Simulation summary

| Compound | Symmetry | System | Theory | Average volume per atom [Å³ per atom] | observed |
|---|---|---|---|---|---|
| Mo6IrPt | Pm-3 | - | PET-OMAD-S (machine-learned potential) | 15.1 | - |
| Cd2Zn2SeTe3 | Cm | - | AM05 | 30.5 | - |
| ZrGeO4 | Cmmm | (001) plane strained biaxially by +3% | GAM | 12.1 | unstrained ZrGeO4 (I41/a): volume 10.41 Å³/atom (diffraction) |
| L1₁-ordered PtCu | - | (11-20) plane strained biaxially by +3% | MEAM (force field) | 14.3 | - |
| Y2HfN3 | P-3m1 | - | PET-OMAD-S (machine-learned potential) | 13.1 | - |
| Ni5SbTe2 | I4/mmm | at 2 GPa | rVV10 | 17.2 | - |
| Ag3TaS2Te2 | C2 | - | PBEsol | 26.1 | - |
| ZnCdO2 | P4/mmm | +2.4% strain applied along the [001] axis | MACE-MPA-0 (machine-learned potential) | 12.1 | - |
| Ag2Al2SSe3 | C2 | +3.6% strain applied along the [100] axis | r²SCAN+rVV10 | 23.5 | - |
| TiTaAlC | P-3m1 | - | PBEsol | 13.9 | - |
| SnSi4C5 | I-4 | - | r²SCAN | 11.3 | - |
| ZrFe4Au | F-43m | - | r²SCAN | 14.1 | - |
| Al | P6/mmm | - | r²SCAN+rVV10 | 16.4 | Al (Fm-3m): volume 16.41 Å³/atom (diffraction) |
| In3AlGa2P6 | C2/m | - | PET-OMAD-S (machine-learned potential) | 18.3 | - |
| Tl3OI | Pm-3m | - | r²SCAN | 30.2 | - |
| LiScPtSi | F-43m | (001) plane strained biaxially by -1% | PBEsol | 14.3 | - |
| HfZrMoAu | F-43m | - | r²SCAN+rVV10 | 18.6 | - |
| NbWSbP | Imm2 | - | PET-OMat-S (machine-learned potential) | 18.1 | - |
| CsKBrI | R3m | -1% strain applied along the [0001] axis | r²SCAN | 46.5 | - |
| Sn2Ge4SiC | Fmm2 | +2.4% uniaxial strain along [001] | HSE06 | 22.1 | - |
| MgNb2Ir3 | P4/mmm | - | PET-OMat-S (machine-learned potential) | 16.0 | - |
| YTiO | P4/nmm | - | OFR2 | 15.1 | - |
| ZnIn3AsTe4 | P1 | - | HSE06 | 33.1 | - |
| TiRhCo2 | I4/mmm | at 4.5 GPa | HISS | 11.7 | - |
| ScAgCd2 | Fm-3m | - | SevenNet-l3i5 (machine-learned potential) | 20.3 | - |
| Sr3ZnMg3Si2 | P-62m | - | r²SCAN | 26.1 | - |
| Pt9MgAl2 | P-3m1 | - | SCAN+rVV10 | 14.2 | - |
| ScMnPb | P63/mmc | - | MS-PBEl | 20.8 | - |
| Hf3NbC4 | Cmmm | - | HSE06 | 12.1 | - |
| NaCaP | P4/nmm | - | PBEsol | 22.5 | - |
| V6CuNi | Pm-3 | - | r²SCAN | 12.6 | - |
| GdTaSbO | P4/nmm | - | SevenNet-l3i5 (machine-learned potential) | 20.4 | - |